Computed values

LAK predicts that B1 rubidium chloride has a volume of 35.3 Å³/atom. Measurements on it find a volume of 35.63 Å³/atom (diffraction).
PBE+D3(BJ) gives monoclinic NbMo₂S₆ (Cm, No. 8) a volume of 17.3 Å³/atom.
MACE-MPA-0 (machine-learned potential) predicts that orthorhombic Cr₂TaNbO₈ (Imm2, No. 44) has a volume of 11.3 Å³/atom.
GGA-PBEsol predicts that zinc blende gallium phosphide has a volume of 20.1 Å³/atom. Measurements on GaP (F-43m) find a volume of 20.24 Å³/atom (diffraction).
PBE+D3 predicts that trigonal Ba₃Zn₃P₂TeO₁₄ (P321, No. 150) has a volume of 15.0 Å³/atom. In experiments on it, the volume is 14.28 Å³/atom (293 K, diffraction).
r2SCAN meta-GGA predicts that cubic Si₇Ge (P-43m, No. 215) has a volume of 20.5 Å³/atom.
GGA-PBE gives trigonal SnGe₂SeTe₂ (P3m1, No. 156) a volume of 28.2 Å³/atom.
GGA-PBE gives MoWPt3Au3 (I4mm) a volume of 16.5 Å³/atom.
PET-OMAD-S (machine-learned potential) gives rhombohedral SnPbGe₂ (R3m, No. 160) a volume of 30.1 Å³/atom.
DFT-LDA predicts that monoclinic ZrSnSe₄ (P2/m, No. 10) has a volume of 24.4 Å³/atom.
PET-OMAD-S (machine-learned potential) predicts that Sn3GeSi8 (C2) has a volume of 23.4 Å³/atom.
GGA-PBE predicts that orthorhombic Zn₂CdS₃ (Cmc2₁, No. 36) has a volume of 22.0 Å³/atom.